DFT results

Crystal  Symmetry  Case  Theory  Remark  Result  expt.
stannite-type Cu₂CdSnTe₄  -  -  PET-OMAD-S (machine-learned potential)  -  formation energy per atom -0.16 eV atom⁻¹  -
Nb₂MoPt  P4/mmm  -  MACE-MPA-0 (machine-learned potential)  without LO-TO splitting  highest Γ-point phonon frequency 191 cm^-1  -
Sr₂Mn₂SnGe  Imma  -  r2SCAN  not the ground state; doubtful  elastic Debye temperature θD 270.7 K  -
K₂ZnGeCl₆  R3  ε_biax = +1.5% in the (10-10) plane  HSE06  without LO-TO splitting  highest Γ-point phonon frequency 346 cm^-1  -
BeHg₂STe₂  P6₃mc  -  WC  doubtful: it includes the strain energy of another functional's geometry  formation energy per atom -0.23 eV atom⁻¹  -
V6Mo3MnCr2  Cmmm  -1.2% uniaxial strain along [010]  HSE06  -  atomic volume 12.9 Å³/atom  -
Al₂SiS  I-42d  -  revTPSS  -  orientationally averaged effective hole mass (harmonic average) 0.603 m_0  -
SrAlZn₂Si₂  P-3m1  -  PET-OMat-S (machine-learned potential)  -  atomic volume 19.5 Å³/atom  -
Sc₂AgIn  P4/mmm  at 1 gigapascals  LDA  -  atomic volume 19.5 Å³/atom  -
MgZnO₂  P4/nmm  at 4.5 gigapascals  r2SCAN  -  calculated Eg^dir 3.960 eV  MgZnO2 (alloy, P63mc): band gap 4.5 eV (film)
HgZnSe₂  R3m  -  SCAN+rVV10  doubtful: the gap is so narrow that the bands may be crossed or inverted  calculated Eg^dir 0.072 eV  -
In₂SnSb  R3m  -  MACE-MPA-0 (machine-learned potential)  -  formation energy per atom 0.05 eV atom⁻¹  -